Computed values

Compound  Symmetry  Method  Mean atomic volume [A^3/atom]  experiment
AlLaN₂  P3₁21  HSE  14.5  -
ZrYSi₂O₃N₃  Cc  r²SCAN  11.7  -
MgNi3C  Pm-3m  r²SCAN  10.8  -
Ga2PSe  P63/mmc  r2SCAN+rVV10  22.4  -
CuSbTeSe  Pnma  r2SCAN+rVV10  26.1  -
MnTa2NbS6  P-1  r²SCAN  18.8  -
TcCa₂C₂  Pnma  GGA-PBEsol  17.3  -
Ag2Zn2GeSiTe6  P1  r²SCAN  29.9  -
SiN2  Pa-3  r²SCAN  7.3  -
TlSb₃S₅  P2₁/c  r2SCAN+rVV10  25.8  volume 25.59 Å³/atom (diffraction)
Be₃I₄Br₂  Pna2₁  HSE06+D3  30.4  -
Ge₂Te₃  P3̄m1  rev-vdW-DF2  27.6  -